DFT results

Within GGA-PBEsol, tetragonal InAl$_{2}$BN$_{4}$ (P$\bar{4}$2m, No. 111) (-1% [001] uniaxial strain) is found to have an electron effective mass of 0.27 electron masses.
fluorite-type BaF$_{2}$ (under uniaxial strain of +3% in the [110] direction, other dimensions fixed) was studied in GGA-PBE, where its electron effective mass equals 0.48 electron masses.
ZrNiSn half-Heusler was studied in GGA-PBE, where its electron effective mass equals 0.55 electron masses. Experimentally, ZrNiSn (F-43m) has an electron mass of 2.9 mₑ (a density-of-states mass, with all three valleys, at 17 K, by angle-resolved photoemission, on a single crystal doped with antimony).
Within GGA-PBE, tetragonal B$_{3}$N$_{2}$P (I$\bar{4}$m2, No. 119) is found to have an electron effective mass of 0.43 electron masses.